Computed values

Formula; Symmetry; Case; lab value; Functional; Remark; Result
InLuAsCl; -; 2D sheet; -; WC; doubtful; ionization potential 4.9 eV
1T-HfSe2; P-3m1; sheet, 4 layers; -; revPBE; -; electron affinity 5.0 eV
MgSnPbBr6; P312; -; -; PBEsol; -; "longitudinal speed of sound in a polycrystal 3.101 km/s; transverse speed of sound in a polycrystal 1.496 km/s; elastic Debye temperature 159.2 K"
ZrHfCs₄I₁₂; #166; v_I⁰ (next to 1 Hf), 36-atom supercell; -; PBEsol; doubtful; net spin moment of the cell 1 μB
CrTiS₄; #10; -; -; r2SCAN; doubtful: it includes the strain energy of another functional's geometry; formation energy -1.1 eV per atom
HfTiSi4; F222; W substituting for Hf, 1 in 6; -; r2SCAN; doubtful: it includes the strain energy of another functional's geometry; substitution energy 0.5 eV
NiCaPI; #160; 2D sheet, N = 2 layers; -; PBE+D3(BJ); -; calculated band gap 0.0 eV
Si₂SnGe; #157; -; -; PBEsol; -; formation energy 0.1 eV per atom
Tl₃AsSe₂S; #8; -; -; PW91; doubtful: it includes the strain energy of another functional's geometry; energy of mixing from Tl3AsSe3 and Tl3AsS3 in the R3m structure 3.750 meV/atom
pyrite-type osmium disulfide; #205; -; a = 5.63 Å (C2 (pyrite type), diffraction), density = 9.47 g/cm³ (cubic); r2SCAN; -; "lattice constant a 5.644 Å; density 9.395 g/cm³; mean distance to the nearest neighbour 2.280 Å; shortest distance between two atoms 2.240 Å"
zinc oxide; #136; (100) surface, 8.3 Å thick film; ZnO (P63mc): electron affinity = 4.3 eV (quoted as conduction band energy); PBEsol; -; electron affinity 4.6 eV
Ti₃HfN₄; #123; (110) surface, 4.3 Å thick film; -; PBE; -; surface energy 1.3 J/m²
NiFeMn; #156; (112̄0) surface, 4.9 Å thick film; -; r2SCAN; doubtful; work function 4.5 eV
antiperovskite Mn3AgN; Pm-3m; -; ordered moment = 3.1 μB (for Mn, at 4.2 K); r2SCAN; -; "density of states within about 0.4 eV of the Fermi level 0.278 states/eV per atom; spin polarisation near the Fermi level -30.36 %; largest spin moment on one atom 3.644 μB"
BaSrTiSnO6; F-43m; -; -; r2SCAN; doubtful; mean electron effective mass 3.21 electron masses
Sn₃Sr₂BaO₉; #164; -; -; PBEsol; -; formation energy -2.1 eV per atom
AlGaInN₃; #4; (001) surface, 14.6 Å thick film; -; HSE06@PBE; -; ionization potential 6.9 eV
TaSiC₂; #186; -; -; r2SCAN+rVV10; -; density of states within about 0.4 eV of the Fermi level 0.320 states/eV per atom
FeCoMnNi; P4mm; -; -; PBE; -; "lattice constant a 2.886 Å; lattice constant c 5.701 Å; density 7.984 g/cm³; mean distance to the nearest neighbour 2.473 Å; mean distance from Fe to its 8 nearest neighbours 2.467 Å"
Sb₂SeTe₂; #160; 2D sheet, N = 3 layers; bulk Sb2SeTe2 (alloy, R-3m): band gap = 0.42 eV (98 K, FTIR); r2SCAN+rVV10; doubtful; calculated band gap 0.1 eV
GaAlSb2; Cm; (010) surface, 5.5 Å film; -; WC; -; work function 4.4 eV
Sr2HfRuO6; I4/m; Cl substituting for O (6-fold site), 8.33% Cl; -; PBEsol; -; mean distance from the doped site to its 2 nearest neighbours 2.350 Å
ZrHf₃O₈; #38; v_O⁰ (site 1 of 6), 24-atom cell, μi = μi(pure element); -; SevenNet-0 (machine-learned potential); -; formation energy 6.7 eV
Ca2VN3; C2/c; (001) surface, 11.5 Å film; -; PBE; -; electron affinity 2.9 eV